First-principles data

ZnMgO2 (space group Pm), (010) in-plane biaxial strain of +1% by DFT (PBE) → volume 12.5 Å³/atom
NbFeSr2O6 (space group P4/mmm) by DFT (PBE) → volume 12.8 Å³/atom
NaH6TeO6F (space group R3), -0.8% [0001] uniaxial strain by DFT (PBE) → volume 9.7 Å³/atom
Ta3NbO8 (space group Immm) by DFT (PBEsol) → volume 11.7 Å³/atom
SnHfSrBaO6 (space group Pmmm) by r2SCAN meta-GGA → volume 14.0 Å³/atom
ZrPtSe4 (space group P-3m1) by r2SCAN+rVV10 → volume 23.6 Å³/atom
Ti4WC5 (space group R-3m) by PET-OMat-S (machine-learned potential) → volume 10.2 Å³/atom
PbSnSTe (space group R3m), -1.2% biaxial strain in the (0001) plane by DFT (PBE) → volume 30.0 Å³/atom
AuBi4 (space group Ccce) by PET-OMAD-S (machine-learned potential) → volume 28.9 Å³/atom
Ga2ZnTi (space group P4/mmm), +1.5% [001] uniaxial strain by DFT (PBE) → volume 15.5 Å³/atom
MgV2O6 (space group C2/m), -0.8% uniaxial strain along [100] by DFT (PBEsol) → volume 13.1 Å³/atom; vs experiment: unstrained MgV2O6 (C2/m): volume 11.28 Å³/atom (diffraction)
HgCdTe2 (space group R3m) by DFT (PBE) → volume 36.6 Å³/atom
Ir3PtSiGe3 (space group Pm) by SevenNet-l3i5 (machine-learned potential) → volume 15.8 Å³/atom
Li2NbBiO6 (space group R3), +3% biaxial strain in the (0001) plane by DFT (PBEsol) → volume 12.4 Å³/atom
ZnHg2Se3 (space group I-4m2) by r2SCAN meta-GGA → volume 27.2 Å³/atom
SnTiS4 (space group P3m1), (0001) in-plane biaxial strain of +1% by PBE+D3(BJ) → volume 20.9 Å³/atom
Al2MgO4 spinel (space group Fd-3m) by DFT (PBEsol) → volume 9.5 Å³/atom; vs experiment: volume 9.42 Å³/atom (diffraction)
HgCdSTe (space group P4/mmm) by r2SCAN+SOC → volume 24.5 Å³/atom
AlGa2N3 (space group Immm), -1% [001] uniaxial strain by DFT (PBEsol) → volume 9.0 Å³/atom
TiPbO3 (space group P4mm), (100) in-plane biaxial strain of +2.4% by WC → volume 12.7 Å³/atom; vs experiment: unstrained TiPbO3 (P4mm): volume 12.67 Å³/atom (158 K, diffraction)
Al4GaInAs6 (space group C222), (001) in-plane biaxial strain of +1.2% by r2SCAN meta-GGA → volume 24.0 Å³/atom
Al6Pt3Ti (space group Amm2), at p = 5 GPa by DFT (PBEsol) → volume 14.4 Å³/atom
NiIrPt2Si4 (space group Pm), -1.5% [001] uniaxial strain by DFT (PBE) → volume 14.3 Å³/atom
Bi2AlTlHf (space group P-4m2) by PET-OMAD-S (machine-learned potential) → volume 31.0 Å³/atom